DFT results

* Zr3Ti2Si3 in P63/mcm, (10-11) facet: DFT-r2SCAN WF 3.4 eV
* MgCdZn2S4 in I-42m: G₀W₀@HSE06 minimum direct G0W0 band gap (HSE06 starting point) 3.92 eV, difference between the lowest direct and fundamental band gaps (E_dir − Eg) from G₀W₀ on top of HSE06 0.00 eV
* Ba3CaP2Cl2 in Cm: r2SCAN+rVV10 bulk elastic modulus 30 GPa
* manganese monogermanide in P63/mmc: DFT-r2SCAN net magnetization 1.5 μB per atom; vs experiment: MnGe (B20, P213): saturation moment per atom 0.95 μB (in a saturating field, 5 K, approximate; field-induced technical saturation above about 13 T, helimagnet, magnetization curves)
* K4Mg3H10 in I4/mmm: DFT-r2SCAN reaction energy for H2 evolution 1.13 eV per molecule, relative mass loss Δm/m0 for the first H2 release step 0.36 %
* NaSbF6 in Fm-3m: DFT-r2SCAN G-modulus 11 GPa, Young's modulus 28 GPa
* TaRu7 in P-6m2: DFT-r2SCAN bulk elastic modulus 313 GPa
* Mn15Co4Ga in P4/mmm: DFT-r2SCAN largest local moment 3.74 μB, μ_0M_s 1.02 T, absolute DOS spin polarization at EF 18 %, energy of the lowest non-ferromagnetic order relative to the ferromagnetic state -175 meV per magnetic atom
* SrPd5 in P6/mmm: the RPA on formation and cohesion (on r2SCAN's orbitals) cohesive energy E_coh from ACFDT-RPA 3.59 eV atom⁻¹, ACFDT-RPA formation energy -0.356 eV atom⁻¹
* ScZr3N in Pm-3m: the RPA on formation and cohesion (on r2SCAN's orbitals) cohesive energy E_coh from ACFDT-RPA 6.03 eV atom⁻¹
* C6O3N6 in P21: r2SCAN+D4 heat of formation 0.3 eV atom⁻¹
* TaMnCo4 in F-43m, (110) surface: DFT-r2SCAN surface energy γ 2.7 J m⁻²
* Pb4Bi2Te7 in R-3m: DFT-r2SCAN crystallographic density Dx 7.69 g/cc, decomposition energy ΔEd (compound minus competing phases) 5 meV per atom, E_coh 2.85 eV atom⁻¹
* Hf4BN3 in Pm-3m: DFT-r2SCAN crystallographic density Dx 13.15 g/cc, decomposition energy ΔEd (compound minus competing phases) 0 meV per atom, E_coh 7.42 eV atom⁻¹, total DOS at the Fermi energy 0.26 per eV per atom
* YMoN3 in Pna21: DFT-r2SCAN computed bandgap energy 1.5 eV
* Sr2Ir5B4 in Fmmm: DFT-r2SCAN mean atomic volume 14 Å3/atom
* CaIn2F4 in I4/mmm: rev-vdW-DF2 vacuum level difference across the freestanding monolayer 0.00 eV, isolated-layer electron affinity 2.958 eV
* Na2SiP2 in Ibam: r2SCAN+rVV10 net magnetization 0.0 μB per atom
* Co2Ga in Cmcm: DFT-r2SCAN mean atomic volume 12 Å3/atom
* Fe6Ga2B in P-62m, (11-20) surface: DFT-r2SCAN surface energy γ 2.0 J m⁻²
* GdPdZn in P-62m: DFT-r2SCAN (remark: the magnetic order is undecided) largest local moment 7.12 μB, μ_0M_s 0.00 T, absolute DOS spin polarization at EF 0.00 %, energy of the lowest non-ferromagnetic order relative to the ferromagnetic state -1 meV per magnetic atom
* Fe14GaGe in Cmmm: DFT-r2SCAN crystallographic density Dx 8.02 g/cc, decomposition energy ΔEd (compound minus competing phases) 28 meV per atom, E_coh 4.54 eV atom⁻¹, total DOS at the Fermi energy 0.53 per eV per atom
* BaBi2O6 in P-31m: DFT-r2SCAN G-modulus 32 GPa, Young's modulus 84 GPa
* valentinite (antimony trioxide), (110) facet: DFT-r2SCAN surface energy γ 0.1 J m⁻²
* hexagonal lithium peroxide: AFQMC on cohesion (against r2SCAN) AFQMC correction to the cohesive energy 0.01 eV atom⁻¹
* Magnéli phase V5O9: DFT-HSE06 mean atomic volume 10 Å3/atom; vs experiment: volume 10.00 Å³/atom (diffraction)
* BaSrNBr in R3m: DFT-r2SCAN heat of formation -1.5 eV atom⁻¹
* Ra8Sb4O17 in Cm: DFT-HSE06 computed min. direct gap 3.37 eV
* B19 MoPt: DFT-r2SCAN crystallographic density Dx 15.98 g/cc, decomposition energy ΔEd (compound minus competing phases) -58 meV per atom, E_coh 6.00 eV atom⁻¹, total DOS at the Fermi energy 0.69 per eV per atom; vs experiment: MoPt (phase not stated): density 15.7 g/cm³ (approximate)
* Ca5Y3S8 in R-3m: DFT-r2SCAN heat of formation -2.4 eV atom⁻¹
* CaTiGeO5 in C2/c: DFT-r2SCAN heat of formation -2.9 eV atom⁻¹
* Na5GaGe2 in Ibam: DFT-r2SCAN net magnetization 0.0 μB per atom